According to LDA, a gallium substitutional on tin (site 3 of 3) in S₄Se₃Sn₄Te [Cm] (1 in 8) has a substitution energy E_sub of 0.18 eV.
According to MACE-MPA-0 (machine-learned potential), CuBS2 [I-42d] has a C44 of 57.71 GPa, a Voigt-Reuss-Hill Poisson ratio ν_VRH of 0.307, an isotropic aggregate VP of 6.511 km s⁻¹, a polycrystalline shear wave velocity of 3.436 km s⁻¹ and a ΘD (elastic) of 471.1 K.
According to HISS, Pd₂Ti [C2/m] has a calculated VBM–CBM gap of 0.00 eV.
According to PET-OMAD-S (machine-learned potential), Br₅InK₄ [I4/m] has a mean atomic volume of 34.9 Å^3/atom.
At the r2SCAN level, a neutral yttrium vacancy defect (site 2 of 4) in ScSe₇Y₄ [Cm] (36-atom cell) shows a N(E) within ~0.4 eV of EF of 0.005 states/eV per atom.
Measurements on ClTl (CsCl structure, Pm-3m) find a smallest direct gap of 3.41 eV (4.2 K, X6+ to X6-). At the SCAN level, ClTl [Fm-3m] shows a calculated min. direct gap of 2.805 eV.
According to r2SCAN, Mn3Ga2Al2 [C2/m] has an a of 8.432 angstrom, a lattice parameter b of 3.726 angstrom, a lattice parameter c of 6.300 angstrom, a volumetric mass density of 6.124 g cm⁻³, a mean nearest-neighbour distance of 2.610 angstrom and an angle β between the conventional lattice vectors a and c of 101.0 degrees.
According to r2SCAN+SOC, a neutral selenium vacancy defect in MoS₃SeTa [P-3m1] (36-atom cell) has a N(E) within ~0.4 eV of EF of 0.269 states/eV per atom.
According to PET-OMAD-S (machine-learned potential), W2SiGe3 [Amm2] has a mean atomic volume of 14.8 Å^3/atom.
Experimentally, NbSn2 (Fddd) has a volume of 22.12 Å³/atom (diffraction). According to HSE06, NbSn₂ [I4/mcm] has a mean atomic volume of 22.2 Å^3/atom.
According to PBEsol, AgCuAl2Se4 [I-42m] has a mean atomic volume of 22.6 Å^3/atom.
At the r2SCAN level, a tantalum substitutional on niobium in HfNbTe₄ [P-3m1] (1 in 4) (remark: doubtful: it includes the strain energy of another functional's geometry) shows a substitution energy E_sub of 0.33 eV.
At the PBEsol level, a cadmium substitutional on gold in Au₄Y [C2/m] (1 in 24) shows a N(E) within ~0.4 eV of EF of 0.246 states/eV per atom.
At the r2SCAN level, a neutral Se vacancy (site 2 of 3) in Zn4SSe3 [P3m1] (32-atom cell, from the pure elements) shows a defect formation enthalpy ΔHf of 3.91 eV.
At the r2SCAN level, a neutral interstitial nitrogen atom in AgHf₂Zn₂ [P4/mbm] (30-atom cell) shows a maximum host-atom displacement of 0.379 angstrom.
According to LDA, a (11-20)-oriented film of As₂Ge₂KNa (about 8 Å thick, with Ag for the outermost Na) (remark: doubtful: the cells may differ in a second way, such as a distortion that only some of them made, so their differences needn't come from the stated change) has an E_vac − E_CBM of 2.95 eV.
According to r2SCAN, Hf3Ag [Pm-3n] has a calculated VBM–CBM gap of 0.00 eV.
At the r2SCAN level, a tungsten substitutional on molybdenum (site 2 of 2) in Cu₃Mo₂O₉ [P-1] (1 in 4) shows a calculated largest Eg near the Fermi energy of 0.871 eV and a calculated energy gap between occupied and unoccupied states of 0.871 eV.
At the vdW-DF3-opt1 level, the (1 1 0) face of half-Heusler AsIrTi (6.2 Å film) (remark: doubtful: it includes the strain energy of another functional's geometry) shows a γ_surf of 2.00 J m⁻².
According to LDA, a freestanding sheet of MoS₃SeW [Pmc2₁] (2 layers) (remark: doubtful) has an E_vac − E_VBM of 5.91 eV.
According to r2SCAN, a phosphorus substitutional on arsenic in AlAsC₂Mn₄ [P-6m2] (1 in 4) has an a of 2.957 angstrom, a lattice parameter c of 11.84 angstrom, a mean distance between the dopant and its 6 nearest neighbours of 2.430 angstrom and a relative change in mean atomic volume of -1.986 %.
According to r2SCAN, As₃Ga₅Sb₂ [I-4m2] has an a of 4.146 angstrom and a lattice parameter c of 29.22 angstrom.
At the LDA level, the (1 0 0) face of AlIn₃Sb₄ [C2/m] (7.0 Å film) (remark: doubtful) shows a N(E) within ~0.2 eV of EF of 0.310 states/eV per atom.
At the r2SCAN+SOC level, the (1 0 1) face of NbSbSi [P4/nmm] (9.9 Å film) (remark: doubtful: it includes the strain energy of another functional's geometry) shows a γ_surf of 1.66 J m⁻².
According to r2SCAN, a neutral Mg vacancy (site 2 of 2) in Mg3MoN4 [C2/m] (48-atom cell) (remark: doubtful: the moment doesn't fit the electron count, so bands are partly filled on this k-mesh) has a net μ_spin per cell of 1.814 μB and a largest on-site spin moment of 0.343 μB.
At the PBEsol level, an iridium substitutional on germanium in scheelite-type GeHfO₄ (25% Ir) shows a net μ_spin per cell of 1 μB and a largest on-site spin moment of 0.488 μB.
At the r2SCAN level, the (0 0 1) face of N₃Sr₂Ta [C2/c] (18.7 Å film) shows a γ_surf of 0.98 J m⁻².
At the vdW-DF2 level, Al₄CuNi₂ [R3m] (remark: doubtful: it includes the strain energy of another functional's geometry) shows an enthalpy of formation of -0.19 eV per atom.
According to PET-MAD-S 1.6 (machine-learned potential), the (100) surface of NbPt3 [Pmmn] (6.8 Å film) has a γ_surf of 1.98 J m⁻².
According to r2SCAN, VAu [P21/m] has a K0 of 170 GPa.
At the r2SCAN level, CsRb₃SSe₄Te [Cm] shows a directionally averaged hole effective mass (harmonic mean) of 2.345 m_0 and an alloy formation enthalpy from the Cm parent compounds Rb₄TeSSe₄ and Cs₄TeSSe₄ of -0.994 meV/atom.
According to MACE-MPA-0 (machine-learned potential), a neutral C vacancy (site 2 of 2) in Zr5C4N [C2/m] (30-atom cell, from the pure elements) has a defect formation enthalpy ΔHf of 0.96 eV.